Q: What does DFT (LDA) give for tetragonal intermetallic Mg2YRu2 in I4/mmm, #139?
A: The electronic density of states near the Fermi level (within about 0.2 eV) is 1.389 states/eV per atom and the highest spin moment of any atom is 0.014 μ_B.

Q: What does DFT (LDA) give for 3R-tantalum(IV) selenide in R3m, #160 (pressurized to 4 GPa)?
A: The electronic density of states near the Fermi level (within about 0.2 eV) is 0.790 states/eV per atom and the average vF is 2.885 10⁵ m/s.

Task: estimate the LAK result for PtPdNi2Si2 in P4mm.
Answer: electronic density of states near the Fermi level (within about 0.2 eV) 0.164 states/eV per atom

Q: What does r2SCAN+rVV10 give for orthorhombic intermetallic TaTi2MoCo2 in Fmm2, #42?
A: The electronic density of states near the Fermi level (within about 0.2 eV) is 1.002 states/eV per atom.

Task: estimate the BEEF-vdW result for orthorhombic intermetallic TiRuAuPt in Pmmm, #47 (same cell size and shape as TiRuIrPt).
Answer: electronic density of states near the Fermi level (within about 0.2 eV) 0.720 states/eV per atom and average vF 3.207 10⁵ m/s

Task: estimate the DFT (r2SCAN) result for trigonal intermetallic NiCu2Al3 in P-3m1, #164.
Answer: electronic density of states near the Fermi level (within about 0.2 eV) 0.182 states/eV per atom, direction-averaged ωp 6.660 eV, basal-plane Drude plasma energy ħω_p 6.781 eV, c-axis Drude plasma frequency 6.411 eV, direction-averaged resistivity scaling figure of merit (ρ0λ) 12.30 10⁻¹⁶ Ω m² and basal-plane ρλ 12.00 10⁻¹⁶ Ω m²

Q: What does hybrid DFT (HSE06) give for tetragonal Sr2MnO2F2 in I4/mmm, #139 (same cell size and shape as Sr2CuO2F2)?
A: The electronic density of states near the Fermi level (within about 0.2 eV) is 0.076 states/eV per atom and the spin polarization P close to the Fermi level is -34.14 %.

Task: estimate the DFT (LDA) result for tetragonal intermetallic Sc4HfAg in P4/mmm, #123.
Answer: electronic density of states near the Fermi level (within about 0.2 eV) 1.604 states/eV per atom

Task: estimate the hybrid DFT (HSE06) result for orthorhombic intermetallic Y2Ir2Cu in Immm, #71 (uniaxial [010] strain of -4.5%).
Answer: electronic density of states near the Fermi level (within about 0.2 eV) 0.457 states/eV per atom, energy difference ΔE with respect to the unstrained lattice 13.75 meV atom⁻¹ and uniaxial stress (tension positive) -4.949 GPa

Task: estimate the HSE03 result for tetragonal intermetallic ScZr3Al2 in P-4m2, #115 (same cell size and shape as ScZr3Sn2).
Answer: electronic density of states near the Fermi level (within about 0.2 eV) 0.661 states/eV per atom

Task: estimate the PBEsol+U result for rhombohedral TlMnF6 (thallium manganese fluoride) in R-3, #148.
Answer: electronic density of states near the Fermi level (within about 0.2 eV) 0.282 states/eV per atom, spin polarization P close to the Fermi level 100 % and highest spin moment of any atom 3.857 μ_B

Q: What does hybrid DFT (HSE06) give for cubic Zr3CdC (zirconium cadmium carbide) in Pm-3m, #221 (same cell size and shape as Zr3InC)?
A: The electronic density of states near the Fermi level (within about 0.2 eV) is 0.415 states/eV per atom.

Q: What does hybrid DFT (HSE06) give for tetragonal intermetallic NbPt3 in P4/mmm, #123?
A: The electronic density of states near the Fermi level (within about 0.2 eV) is 0.534 states/eV per atom and the average vF is 7.888 10⁵ m/s.

Task: estimate the DFT (LDA) result for tau-manganese aluminum in P4/mmm, #123 (uniaxial [100] strain of +1%).
Answer: electronic density of states near the Fermi level (within about 0.2 eV) 0.671 states/eV per atom, average vF 3.962 10⁵ m/s, spin polarization P close to the Fermi level -41.07 %, highest spin moment of any atom 1.941 μ_B, energy difference ΔE with respect to the unstrained lattice 1.111 meV atom⁻¹ and uniaxial stress (tension positive) 1.251 GPa
Experiment gives unstrained MnAl (τ, P4/mmm) an ordered moment of 1.94 μB (for Mn).

Q: What does DFT (r2SCAN) give for trigonal intermetallic Nb3Ti2Mo4 in P-3m1, #164 (same cell size and shape as Nb3W2Mo4) (remark: doubtful)?
A: The electronic density of states near the Fermi level (within about 0.2 eV) is 1.039 states/eV per atom.

Task: estimate the BLYP result for orthorhombic intermetallic W2Nb in Cmmm, #65 (same cell size and shape as W2Re).
Answer: electronic density of states near the Fermi level (within about 0.2 eV) 0.435 states/eV per atom

Task: estimate the hybrid DFT (HSE06) result for Zr2NbIr2 in Immm (on the lattice of Zr2NbCo2).
Answer: electronic density of states near the Fermi level (within about 0.2 eV) 0.583 states/eV per atom

Task: estimate the DFT (LDA) result for orthorhombic YB (yttrium boride) in Cmcm, #63.
Answer: electronic density of states near the Fermi level (within about 0.2 eV) 0.669 states/eV per atom and average vF 4.058 10⁵ m/s

Task: estimate the DFT (LDA) result for BaZn3Si in R3m.
Answer: electronic density of states near the Fermi level (within about 0.2 eV) 0.466 states/eV per atom

Q: What does hybrid DFT (HSE06) give for YCdCu in I4mm?
A: The electronic density of states near the Fermi level (within about 0.2 eV) is 0.505 states/eV per atom, the average vF is 6.204 10⁵ m/s, the G_Hill is 30.91 GPa, the modulus of elasticity (Hill average) is 80.05 GPa, the elastic modulus C11 is 93.85 GPa and the elastic modulus C12 is 43.93 GPa.

Q: What does WC give for tetragonal Sr2NbSnO6 (strontium niobium tin oxide) in I4/m, #87?
A: The electronic density of states near the Fermi level (within about 0.2 eV) is 0.279 states/eV per atom.

Q: What does r2SCAN+SOC give for cubic Co2GaGe (cobalt gallium germanide) in Fm-3m, #225?
A: The electronic density of states near the Fermi level (within about 0.2 eV) is 0.315 states/eV per atom, the highest spin moment of any atom is 0.814 μ_B and the largest absolute orbital contribution to an atom's magnetic moment is 0.025 μ_B.

Task: estimate the r2SCAN+SOC result for corundum-type manganic oxide.
Answer: electronic density of states near the Fermi level (within about 0.2 eV) 0.345 states/eV per atom, highest spin moment of any atom 3.873 μ_B and largest absolute orbital contribution to an atom's magnetic moment 0.015 μ_B
Experiment gives Mn2O3 (Pbca) an ordered moment of 3.3 μB (for Mn, 2 K, neutron powder diffraction).

Task: estimate the hybrid DFT (HSE06) result for cubic Y2Pt6B (yttrium platinum boride) in Fm-3m, #225.
Answer: electronic density of states near the Fermi level (within about 0.2 eV) 0.605 states/eV per atom